Calculated properties

| formula | symmetry | case | observed | functional | remark | net spin moment [Bohr magnetons per atom] |
|---|---|---|---|---|---|---|
| B19 AuTi martensite | - | - | - | PBEsol+SOC | - | 0.44 |
| CoNiPt<sub>4</sub> | No. 123 | - | - | r2SCAN | - | 0.76 |
| CoFeSnTi | No. 216 | - | - | OFR2 | - | 0.27 |
| Ho2SbO2 | I4/mmm | - | - | PBEsol+U | - | 1.60 |
| CoFeNi<sub>2</sub> | No. 164 | (11-20) surface plane, thickness t = 3.7 Å | - | optB88-vdW | - | 1.54 |
| LaMnSbO6 | P312 | (11-20) surface, 10.2 Å film | - | vdW-DF-cx | - | 0.33 |
| Co4CdSi3 | R3 | - | - | PBEsol | - | 0.19 |
| CoHfRhSc | No. 216 | - | - | r2SCAN+SOC | - | 0.26 |
| BaFMnP | No. 129 | - | - | r2SCAN+rVV10 | - | 1.20 |
| TiMnPtAl | F-43m | (110) surface, 8.5 Å film | - | HSE06 | doubtful | 0.50 |
| CoFePt | No. 107 | - | - | MS0 | - | 1.72 |
| AuMnO<sub>3</sub> | No. 11 | (100) surface plane, thickness t = 17.8 Å | - | r2SCAN | not the ground state | 0.70 |
| Rb2OsCl4Br2 | I4/mmm | - | - | r2SCAN | - | 0.22 |
| Fe5Rh | - | (100) film, about 13 Å thick, with Ni for the outermost Fe | - | r2SCAN | - | 2.05 |
| Cl<sub>4</sub>Cs<sub>2</sub>O<sub>2</sub>Pu | No. 12 | (001) surface plane, thickness t = 11.8 Å | - | LDA+U | - | 0.22 |
| Ca<sub>3</sub>CuN<sub>2</sub>S | No. 123 | - | - | HSE06 | - | 0.14 |
| B<sub>2</sub>C<sub>8</sub>CuN<sub>8</sub> | No. 12 | sheet, 2 ML | - | r2SCAN+D3(BJ) | - | 0.05 |
| Hf<sub>2</sub>S<sub>5</sub>SeV | No. 8 | - | - | HSE06 | - | 0.11 |
| Pd<sub>3</sub>TiZn<sub>2</sub> | No. 123 | - | - | HSE03 | - | 0.14 |
| EuCd2Sb2 | P-3m1 | - | saturation moment per atom 1.39 μB (trigonal layered, CaAl2Si2 type, single crystal, 1.8 K, SQUID magnetization) | PBEsol | - | 1.40 |
| Fe<sub>2</sub>Pt<sub>3</sub> | No. 43 | (100) surface plane, thickness t = 9.2 Å | - | HSE06 | - | 1.61 |
| Al<sub>2</sub>B<sub>2</sub>Fe<sub>2</sub>Pd | No. 65 | (100) surface plane, thickness t = 7.2 Å | - | r2SCAN+rVV10 | - | 0.53 |
| CoPdCuSn | P3m1 | (11-20) surface, 7.8 Å film | - | PBEsol | - | 0.40 |
| AgBr<sub>3</sub>Mn | No. 12 | (110) surface plane, thickness t = 11.5 Å | - | r2SCAN+rVV10 | - | 1.00 |
| Ag<sub>3</sub>Al<sub>3</sub>Co<sub>2</sub> | No. 8 | (010) surface plane, thickness t = 7.2 Å | - | HSE03 | - | 0.44 |
| AgTe<sub>8</sub>V<sub>4</sub> | No. 216 | (001) surface plane, thickness t = 5.4 Å | - | HSE06 | - | 0.58 |
| Eu4NiPtCu2Al8 | Cm | - | - | PBEsol | - | 1.75 |
| Mg4Sc5Ni | P4/mmm | - | - | r2SCAN+rVV10 | - | 0.00 |
| LiVF4 | Cmmm | (010) surface, 10.0 Å film | - | rMS-RPBEl | - | 0.33 |
| Ni<sub>4</sub>Rh<sub>3</sub> | - | (001) film, roughly 12 Å in thickness, a {100} face of the cubic parent, outermost rhodium substituted with cobalt | - | HISS | - | 1.37 |
| LiYbO2 | - | (001) film, about 7 Å thick, with Er for the outermost Yb | - | r2SCAN | doubtful: the cell isn't fully relaxed; 4f moments left out | 0.50 |
| Ti3RhCo4Ir4 | P2/m | - | - | HSE12s | doubtful: the cell isn't fully relaxed | 0.70 |